Calculated properties

- monoclinic CoCu2Al4 in C2/m, (001) biaxial strain, ε = +3%: r2SCAN meta-GGA V/N 13.3 Å3/atom
- tetragonal SrCrF4 in I4/mcm, (101)-layered antiferromagnetic order: DFT (PBEsol) V/N 14.5 Å3/atom; vs lab value: SrCrF4 (I4/mcm): volume 14.64 Å³/atom (diffraction)
- tetragonal Sr2PtPd3Ga4 in P-4m2: r2SCAN meta-GGA V/N 19.9 Å3/atom
- tetragonal VRu8 in I4/mmm: DFT (PBEsol) V/N 13.4 Å3/atom
- rhombohedral SrSnZr2O6 in R3, at p = 16 GPa: DFT (PBEsol) V/N 12.5 Å3/atom
- TaNbW6 in P4/mmm, +3% biaxial strain in the (001) plane: r2SCAN meta-GGA V/N 17.0 Å3/atom
- tetragonal CaBi4O6Br2 in I4/mmm: BEEF-vdW V/N 20.9 Å3/atom
- orthorhombic Ni7AgIn4 in Imm2, at p = 7.5 GPa: r2SCAN meta-GGA V/N 13.7 Å3/atom
- monoclinic Cd4HgS4Te in Cm: SevenNet-0+D3(BJ) (machine-learned potential) V/N 27.0 Å3/atom
- Y2Ni6AlTl3 in C2/m: PET-OMat-S (machine-learned potential) V/N 17.4 Å3/atom
- orthorhombic MoPtGa in Cmmm, uniaxial strain ∥ [100]: +2%: PET-OMat-S (machine-learned potential) V/N 15.5 Å3/atom
- trigonal Pd2AuAgSn4 in P-3m1, uniaxial strain ∥ [0001]: +1%: r2SCAN meta-GGA V/N 21.5 Å3/atom
- tetragonal MgCu2SnTe4 in I-42m: DFT (PBEsol) V/N 29.4 Å3/atom
- orthorhombic IrCo3Si8 in Cmmm: GFN1-xTB (tight binding) V/N 14.4 Å3/atom
- WRu2Zn in Fm-3m: vdW-DF3-opt1 V/N 14.0 Å3/atom
- HfZrTaO6 in Cmcm: r2SCAN meta-GGA V/N 10.6 Å3/atom
- orthorhombic CdMg3S3Se in Pmm2: DFT (PBEsol) V/N 23.9 Å3/atom
- orthorhombic Sr2Au3Ag4 in Fmmm: DFT (PBEsol) V/N 20.9 Å3/atom
- monoclinic In5NPSb3 in Cm: r2SCAN meta-GGA V/N 28.3 Å3/atom
- monoclinic Rb4IrS4 in C2/m: MACE-MPA-0 (machine-learned potential) (remark: not the ground state) V/N 33.2 Å3/atom
- cubic Laves phase lanthanum dialuminide: SevenNet-l3i5 (machine-learned potential) V/N 22.6 Å3/atom
- tetragonal tripotassium hexafluoroaluminate (K3AlF6) in I4/mmm: DFT (PBEsol) V/N 16.8 Å3/atom
- hexagonal BaCo2Si in P63/mmc: r2SCAN meta-GGA (remark: doubtful) V/N 20.8 Å3/atom
- cubic Ca3GeO5 in P-43m, (001) biaxial strain, ε = -1.5%: rigid-ion Morse (force field) V/N 14.7 Å3/atom
- orthorhombic LuVAsO in Pmma: DFT (PBEsol) V/N 17.2 Å3/atom
- Pt9AuSn2 in P4/mmm: r2SCAN meta-GGA V/N 16.1 Å3/atom
- FeRhPtAu5 in Pmm2: DFT (PBEsol) V/N 15.8 Å3/atom
- cubic CaGeTe2 in Fd-3m: PET-OMat-S (machine-learned potential) V/N 30.3 Å3/atom
- ScAl4N5 in Immm: DFT (PBEsol) V/N 8.9 Å3/atom
- orthorhombic La3CeCu2O8 in Amm2, at p = 6 GPa: DFT (PBEsol) V/N 13.1 Å3/atom
- cubic copper(I) tetracyanoborate (CuBC4N4) in P-43m, (110) biaxial strain, ε = +1%: PET-OMat-S (machine-learned potential) V/N 16.1 Å3/atom
- L12 Ni3Sn in Pm-3m: DFT (PBEsol) V/N 12.4 Å3/atom; vs lab value: volume 13.03 Å³/atom (diffraction)